Simulation summary

| compound | space group | functional | average volume per atom [A^3/atom] | experiment |
|---|---|---|---|---|
| Ca2 Ni1 S1 | Cmcm | r²SCAN | 23.1 | - |
| tungsten telluride | R-3m | r2SCAN+rVV10 | 26.1 | - |
| Ge2 Mg1 Se4 Sn1 | P-4m2 | r2SCAN+rVV10 | 23.2 | - |
| Al2 Au3 Cu1 Ga2 Te8 | P2/m | r²SCAN | 30.5 | - |
| Al8 C5 Mn2 | R-3m | r²SCAN | 13.2 | - |
| Cs4 S2 Se1 Te3 | Pm | r2SCAN+rVV10 | 37.6 | - |
| o-MgB12C2 | - | r²SCAN | 7.2 | - |
| As2 Cu1 Fe1 Sr1 | Cccm | r²SCAN | 19.9 | - |
| anatase titania | I41/amd | optB86b-vdW | 11.4 | volume 11.37 Å³/atom (298 K, diffraction) |
| As1 Bi1 Sb2 | Cm | r2SCAN+rVV10 | 30.2 | - |
| Al2 Hg5 Te8 | I-4m2 | r²SCAN | 34.0 | - |
| Ta2W3Si10 | C2/m | r²SCAN | 13.8 | - |
| Bi2 I1 La1 Te4 | R3m | optB86b-vdW | 37.1 | - |
| O1 Tc1 Ti3 | P4/nmm | PBEsol | 12.8 | - |
| Ir1 Os2 Zr6 | I4/mmm | r²SCAN | 19.2 | - |
| SrSiO3 | Pm-3m | r²SCAN | 9.8 | SrSiO3 (C2/c): volume 14.87 Å³/atom (293 K, diffraction) |